Simulation summary

- WC-type tantalum carbide in P-6m2, hexagonal: DFT-PBEsol mean density of states in a window of roughly ±0.2 eV centred on E_F 0.809 states/eV per atom, Fermi-surface average of v_F 3.758 10⁵ m/s, isotropic shear modulus μ (Hill approximation) 146.6 GPa, Hill-averaged Young's modulus 380.2 GPa, relative energy (rocksalt phase = 0) 422.6 meV per atom [measured: TaC (Fm-3m): shear modulus = 216 GPa (room-temperature experiment of Brown et al. 1966), Young's modulus = 560 GPa]
- ThAu in Cmcm, orthorhombic, in the ThRh lattice: DFT-PBEsol mean density of states in a window of roughly ±0.2 eV centred on E_F 0.914 states/eV per atom, Fermi-surface average of v_F 4.048 10⁵ m/s
- MnFe2Co in Immm, orthorhombic: DFT-PBE mean density of states in a window of roughly ±0.2 eV centred on E_F 0.971 states/eV per atom, Fermi-surface average of v_F 2.774 10⁵ m/s, spin polarization near the Fermi level 33.45 %, largest local spin magnetic moment μ_spin 2.204 μB
- VMo3N4 in P-3m1, trigonal: DFT-r2SCAN mean density of states in a window of roughly ±0.2 eV centred on E_F 0.398 states/eV per atom
- BaSrRu2O6 in Imm2, orthorhombic: WC mean density of states in a window of roughly ±0.2 eV centred on E_F 0.515 states/eV per atom, spin polarization near the Fermi level -6.21 %, largest local spin magnetic moment μ_spin 1.059 μB
- SrTiNi2Zn in Amm2, orthorhombic, (001) plane strained biaxially by +2%, remaining dimensions unchanged: DFT-r2SCAN mean density of states in a window of roughly ±0.2 eV centred on E_F 0.828 states/eV per atom, E_strained − E_unstrained 4.131 meV per atom, direction-averaged in-plane stress σ_ip (positive for tension) 2.027 GPa
- AgCo2 in P-3m1, trigonal: DFT-PBE mean density of states in a window of roughly ±0.2 eV centred on E_F 0.689 states/eV per atom, Fermi-surface average of v_F 4.170 10⁵ m/s, spin polarization near the Fermi level -54.15 %, isotropic shear modulus μ (Hill approximation) 62.89 GPa, Hill-averaged Young's modulus 165.0 GPa, second-order elastic constant C11 277.2 GPa
- V2CSi in R-3m, rhombohedral, in the Ta2CSi lattice: revTPSS mean density of states in a window of roughly ±0.2 eV centred on E_F 1.098 states/eV per atom, Fermi-surface average of v_F 2.765 10⁵ m/s